crystal, space group, system, experimental value, method, result
Sc₂CO, R-3m, +1.6% (0001) biaxial strain, -, r²SCAN, a 3.295 Å; lattice constant c 15.77 Å; density ρ 3.962 g cm⁻³; average nearest-neighbor distance ⟨dNN⟩ 2.296 Å; d_min(O–first shell) 2.345 Å; maximum first-shell O–neighbour separation r_max 2.345 Å
SnGe3S4, Pm, -0.5% uniaxial strain along [100], -, GGA-PBEsol, a 3.883 Å; unit cell dimension b 7.718 Å; lattice constant c 5.509 Å; density ρ 4.676 g cm⁻³; average nearest-neighbor distance ⟨dNN⟩ 2.556 Å; d_min(Ge–first shell) 2.498 Å
Si₇C₄Ge₃, R3m, -, -, rev-vdW-DF2, a 3.049 Å; lattice constant c 75.01 Å; density ρ 3.816 g cm⁻³; average nearest-neighbor distance ⟨dNN⟩ 2.081 Å; d_min(C–first shell) 1.864 Å; maximum first-shell C–neighbour separation r_max 1.923 Å
Ni₆BSi₂, P-62m, +1% (0001) biaxial strain, "unstrained Ni6BSi2 (Fe2P type, P-62m): a = 6.105, c = 2.895 Å", GGA-PBE, a 6.196 Å; lattice constant c 2.808 Å; density ρ 7.455 g cm⁻³; average nearest-neighbor distance ⟨dNN⟩ 2.237 Å; d_min(Ni–first shell) 2.067 Å; maximum first-shell Ni–neighbour separation r_max 2.808 Å
MoWO₆, Pm, +3.6% (001) biaxial strain, -, rev-vdW-DF2, a 3.980 Å; unit cell dimension b 3.874 Å; lattice constant c 6.970 Å; density ρ 5.997 g cm⁻³; average nearest-neighbor distance ⟨dNN⟩ 1.796 Å; d_min(Mo–first shell) 1.681 Å
rutile GeO₂, -, uniaxial [001] strain of -3.6%, "unstrained GeO2 (P42/mnm): a = 4.395, c = 2.86 Å (X-ray diffraction); unstrained GeO2 (α, tetragonal, P42/mnm): density 6.239 g/cm³ (293 K)", GGA-PBEsol, a 4.485 Å; lattice constant c 2.783 Å; density ρ 6.206 g cm⁻³; average nearest-neighbor distance ⟨dNN⟩ 1.855 Å; d_min(O–first shell) 1.855 Å; maximum first-shell O–neighbour separation r_max 1.945 Å
NaH₂OCl, Cmcm, at 3 GPa, -, GGA-PBEsol, a 7.719 Å; unit cell dimension b 7.946 Å; lattice constant c 8.067 Å; density ρ 2.053 g cm⁻³; average nearest-neighbor distance ⟨dNN⟩ 1.464 Å; d_min(O–first shell) 0.995 Å
Pb2ZrTiO6, I4mm, -, -, GGA-PBE, a 5.701 Å; density ρ 7.663 g cm⁻³; average nearest-neighbor distance ⟨dNN⟩ 2.053 Å; min. NN distance for Pb 2.547 Å
Pd2AuAg, C2/m, at 5 GPa, -, GGA-PBE, a 9.364 Å; unit cell dimension b 2.822 Å; lattice constant c 4.908 Å; density ρ 13.46 g cm⁻³; average nearest-neighbor distance ⟨dNN⟩ 2.819 Å; d_min(Pd–first shell) 2.818 Å
RhCu, Pm-3m, at 12 GPa, -, GGA-PBE, a 2.919 Å; density ρ 11.12 g cm⁻³; average nearest-neighbor distance ⟨dNN⟩ 2.528 Å
Cu₅Ni₄Co, P-6m2, -, -, GGA-PBEsol, a 2.466 Å; lattice constant c 20.55 Å; density ρ 9.384 g cm⁻³; average nearest-neighbor distance ⟨dNN⟩ 2.466 Å; d_min(Cu–first shell) 2.466 Å; maximum first-shell Cu–neighbour separation r_max 2.517 Å
Sr₂H₃I, P-3m1, uniaxial [1-100] strain of -1%, "unstrained Sr2H3I (P-3m1): a = 4.26, c = 7.749 Å", GGA-PBE, a 4.221 Å; lattice constant c 7.728 Å; density ρ 4.220 g cm⁻³; average nearest-neighbor distance ⟨dNN⟩ 2.661 Å; d_min(Sr–first shell) 2.454 Å; maximum first-shell Sr–neighbour separation r_max 2.474 Å
Mo₂VCsO₈, P-3m1, -, "a = 5.662, c = 7.976 Å (diffraction)", GGA-PBEsol, a 5.665 Å; lattice constant c 7.950 Å; density ρ 3.786 g cm⁻³; average nearest-neighbor distance ⟨dNN⟩ 1.896 Å; d_min(V–first shell) 1.947 Å; maximum first-shell V–neighbour separation r_max 1.947 Å
Sb4Se5S, -, "sheet, -0.8% uniaxial strain in its plane, at right angles to a shortest lattice vector", -, GGA-PBEsol, a 3.917 Å; unit cell dimension b 13.99 Å; average nearest-neighbor distance ⟨dNN⟩ 2.609 Å; z_max − z_min of the atomic positions 6.917 Å; d_min(Se–first shell) 2.615 Å; maximum first-shell Se–neighbour separation r_max 3.143 Å
Pb2HfTiO6, P4mm, +1.6% biaxial strain in the (001) plane, -, GGA-PBE, a 4.093 Å; lattice constant c 8.279 Å; density ρ 8.820 g cm⁻³; average nearest-neighbor distance ⟨dNN⟩ 2.096 Å; d_min(O–first shell) 1.802 Å; maximum first-shell O–neighbour separation r_max 2.075 Å
SnSi7Ge8, Cm, -2.4% biaxial strain in the (100) plane, -, GGA-PBE, a 13.40 Å; unit cell dimension b 3.913 Å; lattice constant c 13.57 Å; density ρ 4.243 g cm⁻³; average nearest-neighbor distance ⟨dNN⟩ 2.400 Å; d_min(Ge–first shell) 2.358 Å